Calculated properties

* 3C-carborundum, +2.4% uniaxial strain along [001], other dimensions held: MACE-MPA-0 (machine-learned potential) (remark: without LO-TO splitting) highest Γ-point phonon frequency 725 cm^-1 [measured: unstrained SiC (3C (zinc blende), F-43m): highest zone-centre phonon 797.5 cm⁻¹ (292 K, FTIR reflectance)]
* Co2PtNiSi4 (space group Pm, no. 6): SevenNet-0 (machine-learned potential) (remark: without LO-TO splitting) highest Γ-point phonon frequency 377 cm^-1
* ZrN (space group P63/mmc): CHGNet 0.3.0 (machine-learned potential) (remark: without LO-TO splitting) highest Γ-point phonon frequency 486 cm^-1
* In2BiSbTe4 (space group C2/m): PET-MAD-S 1.6 (machine-learned potential) (remark: without LO-TO splitting) highest Γ-point phonon frequency 122 cm^-1